Formula; Symmetry; Functional; Atomic volume [Å³ per atom]; measured
BaCdSb; C2/m; r2SCAN meta-GGA; 33; -
NaZn4Sb3; P4/mmm; DFT (PBE); 26; NaZn4Sb3 (P63/mmc): volume 24.94 Å³/atom (295 K, diffraction)
L10 MnPd; P4/mmm; r2SCAN meta-GGA; 15; volume 14.84 Å³/atom (diffraction)
lead tin oxide (PbSn3O8); Cmmm; r2SCAN+rVV10; 12; -
actinium nickel vanadium oxide (Ac2NiVO6); C2/m; r2SCAN+U; 12; -
lithium strontium calcium fluoride (Li2SrCaF6); P21/m; r2SCAN meta-GGA; 11; -
intermetallic TaW2; P-3m1; r2SCAN meta-GGA; 16; -
Ag2ZnGeTe4; I-4; r2SCAN+rVV10; 30; -
strontium titanium fluoride (Sr3Ti4F18); P-1; r2SCAN meta-GGA; 15; -
manganese chromium fluoride (MnCrF4); I4/mcm; r2SCAN+rVV10; 12; -
intermetallic Ti2OsPd; P4/mmm; DFT (PBE); 15; -
iron cobalt boride (FeCoB2); P21/m; r2SCAN meta-GGA; 8; -
Li2Mn3O4; P-4; r2SCAN meta-GGA; 11; -
barium zinc antimonide (BaZn2Sb2); I4/mmm; r2SCAN meta-GGA; 28; -
NbBr4 (niobium tetrabromide); Cmce; r2SCAN+rVV10; 28; NbBr4 (C2/m): volume 28.93 Å³/atom (298 K, diffraction)
TlBaLaWO6; F-43m; r2SCAN meta-GGA; 16; -